Simulation summary

Gd2Mn2O5 [Pbam] by PBE+U => lattice constant a 6.322 Å, lattice constant b 11.55 Å, lattice constant c 3.543 Å
TiWN2 [P-6m2], at 2 GPa by DFT-PBEsol => lattice constant a 2.861 Å, lattice constant c 5.403 Å, density 11.26 g/cm³, mean distance to the nearest neighbour 2.125 Å, mean distance from the W site to its 6 nearest neighbours 2.116 Å
GaInSe₂, two-dimensional (2D) nanosheet by DFT-PBEsol => lattice constant a 3.861 Å, mean distance to the nearest neighbour 2.554 Å, height between the outermost atoms 5.094 Å
B₅P₃As₂ [R3m, #160], biaxial ε_∥ = +1%, (0001) plane by DFT-r2SCAN => lattice constant a 3.310 Å, lattice constant c 40.08 Å, density 3.888 g/cm³, mean distance to the nearest neighbour 1.989 Å, shortest distance from P to its first shell of neighbours 1.949 Å, longest distance from P to its first shell of neighbours 2.015 Å
CuAl [P1̄, #2] by DFT-PBE => lattice constant a 4.122 Å, lattice constant b 6.396 Å, lattice constant c 6.400 Å, density 5.294 g/cm³, mean distance to the nearest neighbour 2.474 Å, shortest distance from Cu to another atom 2.414 Å; vs expt.: CuAl (η, C2/m): density = 5.31 g/cm³
Ta₂YLaO₈ [P2, #3], under uniaxial strain of +0.8% in the [001] direction by DFT-PBEsol => lattice constant a 5.188 Å, lattice constant b 5.537 Å, lattice constant c 5.422 Å, density 7.711 g/cm³, mean distance to the nearest neighbour 1.994 Å, shortest distance from Y to its first shell of neighbours 2.292 Å
ZrFe₂SrO₆ [P4/mmm, #123], at a pressure of 8 GPa by DFT-PBEsol => lattice constant a 3.653 Å, lattice constant c 7.350 Å, density 6.545 g/cm³, mean distance to the nearest neighbour 1.971 Å, shortest distance from Zr to its first shell of neighbours 2.393 Å, longest distance from Zr to its first shell of neighbours 2.583 Å
Sn₅Nb₆Gd [R3̄m, #166] by PBE+U => lattice constant a 5.839 Å, lattice constant c 51.94 Å
BiSb₃S₆, two-dimensional (2D) nanosheet, +2% in-plane uniaxial strain perpendicular to the shortest lattice vector by DFT-PBE => lattice constant a 3.861 Å, lattice constant b 20.83 Å, mean distance to the nearest neighbour 2.515 Å, height between the outermost atoms 6.039 Å, shortest distance from Sb to its first shell of neighbours 2.438 Å, longest distance from Sb to its first shell of neighbours 2.889 Å
PbAl₂Mn₂Si [P4mm, #99], FM by DFT (LDA) => lattice constant a 3.966 Å, lattice constant c 5.867 Å, density 7.183 g/cm³, mean distance to the nearest neighbour 2.494 Å
Co₄B₃ [C2/c, #15], under uniaxial strain of +0.5% in the [001] direction by DFT-PBE => lattice constant a 6.294 Å, lattice constant b 4.894 Å, lattice constant c 7.685 Å, density 7.665 g/cm³, mean distance to the nearest neighbour 1.965 Å, shortest distance from Co to its first shell of neighbours 2.004 Å
Tl₈C₄Te₂SeS [R3m, #160] by DFT-PBEsol => lattice constant a 4.021 Å, lattice constant c 85.59 Å, density 8.517 g/cm³, mean distance to the nearest neighbour 2.402 Å, shortest distance from S to its first shell of neighbours 2.651 Å, longest distance from S to its first shell of neighbours 2.801 Å
AuSn4 [Ccce] by DFT (LDA) => lattice constant a 6.499 Å, lattice constant b 11.67 Å, lattice constant c 6.394 Å, density 9.202 g/cm³, mean distance to the nearest neighbour 2.838 Å; vs expt.: a = 6.516 Å (298 K, Bond X-ray diffractometry, on the paper's own axes); AuSn4 (η, PtSn4 type, Aea2): density = 9.2 g/cm³
In₃AlN₂As₂ [Pm, #6], under uniaxial strain of -1.5% in the [100] direction by DFT-PBEsol => lattice constant a 5.093 Å, lattice constant b 3.663 Å, lattice constant c 8.066 Å, density 6.063 g/cm³, mean distance to the nearest neighbour 2.183 Å, shortest distance from Al to its first shell of neighbours 1.877 Å
VCa₃O₄F [I4/mcm, #140] by PBE+U => lattice constant a 6.429 Å, lattice constant c 11.45 Å
ZnCa₂Ge₃H₂ [Pm, #6], biaxial ε_∥ = -0.8%, (100) plane by DFT-PBE => lattice constant a 4.800 Å, lattice constant b 4.129 Å, lattice constant c 7.138 Å, density 4.290 g/cm³, mean distance to the nearest neighbour 2.068 Å, shortest distance from Zn to its first shell of neighbours 1.745 Å
Pb₂SSe [R3̄m, #166], under uniaxial strain of +1.5% in the [0001] direction by DFT-PBE => lattice constant a 4.294 Å, lattice constant c 21.46 Å, density 7.636 g/cm³, mean distance to the nearest neighbour 3.038 Å, shortest distance from Pb to its first shell of neighbours 3.019 Å, longest distance from Pb to its first shell of neighbours 3.097 Å
Hf₂SrBaO₆ [P4/mmm, #123], at a pressure of 5 GPa by DFT-PBE => lattice constant a 4.138 Å, lattice constant c 8.276 Å, density 7.943 g/cm³, mean distance to the nearest neighbour 2.231 Å, shortest distance from O to its first shell of neighbours 2.042 Å, longest distance from O to its first shell of neighbours 2.096 Å
Sr2TiSnO6 [I4/m], +2% uniaxial strain along [001] by DFT-PBE => lattice constant a 5.622 Å, lattice constant c 8.279 Å, density 5.557 g/cm³, mean distance to the nearest neighbour 2.122 Å, shortest distance from Ti to its first shell of neighbours 1.967 Å, longest distance from Ti to its first shell of neighbours 2.023 Å
SbSI [Pnma, #62], under uniaxial strain of +2.25% in the [001] direction by PBE+D3(BJ) => lattice constant a 8.394 Å, lattice constant b 4.037 Å, lattice constant c 10.33 Å, density 5.328 g/cm³, mean distance to the nearest neighbour 2.715 Å, shortest distance from Sb to its first shell of neighbours 2.509 Å; vs expt.: SbSI (Pnma): a = 8.52, b = 4.1, c = 10.13 Å (diffraction, on the paper's own axes); unstrained SbSI (Pnma): density = 5.33 g/cm³ (308 K, X-ray)
SnCsBr₂I [Amm2, #38], under uniaxial strain of -2% in the [001] direction by DFT-PBEsol => lattice constant a 6.189 Å, lattice constant b 8.237 Å, lattice constant c 7.973 Å, density 4.399 g/cm³, mean distance to the nearest neighbour 3.135 Å, shortest distance from Cs to its first shell of neighbours 3.986 Å
Mo₂Nb₂Se₅Te₃ [Pm, #6], under uniaxial strain of +0.8% in the [001] direction by PBE+D3(BJ) => lattice constant a 5.939 Å, lattice constant b 3.416 Å, lattice constant c 13.13 Å, density 7.201 g/cm³, mean distance to the nearest neighbour 2.607 Å, shortest distance from Mo to its first shell of neighbours 2.541 Å
NbTaC₂ [R3̄m, #166] by DFT-PBEsol => lattice constant a 3.142 Å, lattice constant c 15.41 Å, density 11.26 g/cm³, mean distance to the nearest neighbour 2.217 Å, shortest distance from Nb to its first shell of neighbours 2.233 Å, longest distance from Nb to its first shell of neighbours 2.233 Å
In3TeSeS [Cm], +1% biaxial strain in the (100) plane by PBE+D3(BJ) => lattice constant a 20.44 Å, lattice constant b 4.121 Å, lattice constant c 9.963 Å, density 5.182 g/cm³, mean distance to the nearest neighbour 2.648 Å, shortest distance from S to its first shell of neighbours 2.541 Å
GaIn₃SbAs₃ [Pm, #6], biaxial ε_∥ = -0.75%, (001) plane by DFT-PBE => lattice constant a 7.130 Å, lattice constant b 4.330 Å, lattice constant c 7.632 Å, density 5.362 g/cm³, mean distance to the nearest neighbour 2.618 Å, shortest distance from As to its first shell of neighbours 2.524 Å
V₃Zr₁₀Si [P6₃/mmc, #194] by DFT-PBE => lattice constant a 8.647 Å, lattice constant c 8.932 Å
cubic perovskite TiBaO₃ by DFT-PBEsol => lattice constant a 3.979 Å, density 6.149 g/cm³, mean distance to the nearest neighbour 2.154 Å, shortest distance from O to its first shell of neighbours 1.989 Å, longest distance from O to its first shell of neighbours 1.989 Å; vs expt.: a = 4 Å (cubic perovskite), density = 6 g/cm³ (cubic perovskite, approximate)
Pd [Fm-3m], at 6 GPa by DFT-r2SCAN => lattice constant a 3.873 Å, density 12.17 g/cm³, mean distance to the nearest neighbour 2.739 Å, shortest distance from Pd to its first shell of neighbours 2.739 Å, longest distance from Pd to its first shell of neighbours 2.739 Å, change in volume -2.919 %; vs expt.: Pd (Fm-3m) at ambient pressure: a = 3.89 Å (native mineral), density = 12 g/cm³ (near STP)
NbTaO₄ [Cmmm, #65] by DFT-PBE => lattice constant a 7.033 Å, lattice constant b 7.037 Å, lattice constant c 2.910 Å, density 7.790 g/cm³, mean distance to the nearest neighbour 2.031 Å
wurtzite BeO [P63mc], +3.6% biaxial strain in the (0001) plane by DFT-PBE => lattice constant a 2.811 Å, lattice constant c 4.348 Å, density 2.792 g/cm³, mean distance to the nearest neighbour 1.660 Å, shortest distance from O to its first shell of neighbours 1.660 Å, longest distance from O to its first shell of neighbours 1.703 Å; vs expt.: unstrained BeO (P63mc): a = 2.698 Å; unstrained BeO (bromellite, P63mc): density = 3.02 g/cm³
SrC₂N₂S₂ [C2/c, #15] by DFT-r2SCAN => lattice constant a 10.02 Å, lattice constant b 6.609 Å, lattice constant c 8.119 Å, density 2.519 g/cm³, mean distance to the nearest neighbour 1.519 Å, β of the conventional cell 90.48 °; vs expt.: a = 9.855, b = 6.629, c = 8.196 Å (diffraction, on the paper's own axes)
TaScP₂ [P3̄m1, #164], biaxial ε_∥ = +1%, (0001) plane by DFT-PBEsol => lattice constant a 3.641 Å, lattice constant c 11.95 Å, density 6.965 g/cm³, mean distance to the nearest neighbour 2.538 Å, shortest distance from Sc to its first shell of neighbours 2.570 Å, longest distance from Sc to its first shell of neighbours 2.687 Å